Calculations on cubic BaSr3F8 (Pm-3m) with PBE0@PBE yield a calculated band gap of 9.32 eV. Calculations on rhombohedral BaSc2B2O7 (R32) with DFT (PBE) yield a calculated band gap of 4.27 eV. Calculations on orthorhombic NbTaSi2 (Pmm2) ([001] axis strained uniaxially by -3%) with DFT (PBE) yield a calculated band gap of 0.00 eV. Calculations on YAl2N3 (Cm) with HSE06@PBE yield a calculated band gap of 3.56 eV. With LAK, we obtain for orthorhombic NaLiCrO4 (Cmcm) (shear strain of +2.25% between the [001] and [100] directions) (remark: doubtful) a calculated band gap of 2.44 eV. Calculations on PdPt2NiSi2 (R-3m) with DFT (PBE) yield a calculated band gap of 0.00 eV. With DFT (PBEsol), we obtain for monoclinic InGaAl2O6 (Pm) a calculated band gap of 2.45 eV. With HSE06@PBE, we obtain for rhombohedral KNbO3 (R3m) (-2.4% uniaxial strain along [11-20]) a calculated band gap of 3.77 eV. Calculations on HfGeO4 (P-4m2) with HSE06@PBE yield a calculated band gap of 2.37 eV. With PBE0@PBE, we obtain for Zn5Ge3O8 (Cm) a calculated band gap of 1.77 eV. With HSE06@PBE, we obtain for LiInW2O8 (C2/c) (+4.5% shear strain between [100] and [010]) a calculated band gap of 4.89 eV. Calculations on orthorhombic GaB2N3 (Imm2) (biaxial ε_∥ = -1.6%, (001) plane) with GW (G₀W₀@PBEsol) yield a calculated band gap of 3.95 eV. Calculations on rhombohedral AuAg2CuIn (R3m) (under an applied pressure of 2 GPa) with DFT-LDA yield a calculated band gap of 0.00 eV. With DFT (PBEsol), we obtain for β-NaFeO2-type ZnGeN2 a calculated band gap of 1.84 eV. Experimentally, ZnGeN2 (Pna21) has a band gap of 3.4 eV (photoluminescence). Calculations on BaSnO3 (C2/m) (on the lattice of BaBiO3) with r2SCAN meta-GGA yield a calculated band gap of 0.34 eV. Measurements on unstrained BaSnO3 (cubic perovskite, Pm-3m) find a band gap of 2.95 eV (single crystal, optical transmission). Calculations on α-MgCl2 (R-3m) with GW (G₀W₀@PBEsol) yield a calculated band gap of 8.07 eV. In experiments on it, the band gap is 9.2 eV. Calculations on cubic CaF2 (Fm-3m) (biaxial ε_∥ = +0.5%, (111) plane) with GW (G₀W₀@PBE) yield a calculated band gap of 10.89 eV. Experiment gives unstrained CaF2 (fluorite, Fm-3m) a band gap of 12.0 eV. Calculations on tetragonal SrTiO3 (P4mm) with GW (G₀W₀@PBE) yield a calculated band gap of 3.39 eV. Measurements on SrTiO3 (perovskite) find a band gap of 3.2 eV (indirect, approximate). With DFT (PBEsol), we obtain for tetragonal Cu2CoMnO4 (I-4m2) (biaxial ε_∥ = +1%, (001) plane) a calculated band gap of 0.00 eV. With WC, we obtain for tetragonal TiAl3 (I4/mmm) (constrained to the CuAl3 lattice) a calculated band gap of 0.00 eV. As measured, unstrained TiAl3 (phase not stated) has a band gap of 0 eV (metallic, no gap). With PBE+D3(BJ), we obtain for Bi3Te2Se (P3m1) a calculated band gap of 0.18 eV. With HSE06@PBE, we obtain for B-Ta2O5 (biaxial ε_∥ = -1.2%, (001) plane) a calculated band gap of 5.07 eV. Experiment gives unstrained Ta2O5 (phase not stated) a band gap of 4.0 eV. Calculations on an ultrathin sheet of Sn3PbS2Se2 (+1.5% in-plane biaxial strain) with PBE0@PBE yield a calculated band gap of 2.40 eV. With DFT (PBEsol), we obtain for triclinic Zr3Se2S4 (P-1) (biaxial ε_∥ = +0.5%, (001) plane) a calculated band gap of 0.59 eV. Calculations on KCu2TaSe4 (Ama2) (+2% biaxial strain in the (010) plane, other dimensions held) with r2SCAN meta-GGA yield a calculated band gap of 1.98 eV. With DFT-LDA, we obtain for trigonal AlBNSb (P3m1) a calculated band gap of 0.00 eV. With DFT (PBEsol), we obtain for cubic In3O4 (Fd-3m) a calculated band gap of 0.00 eV. Calculations on rhombohedral NbTaW2Mo4 (R-3m) with SCAN yield a calculated band gap of 0.00 eV. With PBE0, we obtain for ScAl3O6 (Cm) a calculated band gap of 6.85 eV. With SCAN, we obtain for hexagonal ZrZnP (P-62m) ([0001] axis strained uniaxially by +2.4%) a calculated band gap of 0.00 eV. Calculations on monoclinic WMo3S5Se3 (Pm) ([010] axis strained uniaxially by +1%) with HSE06@PBE yield a calculated band gap of 1.21 eV. With GW (G₀W₀@PBE), we obtain for B4 MgS (biaxial ε_∥ = +1.6%, (0001) plane) a calculated band gap of 4.88 eV.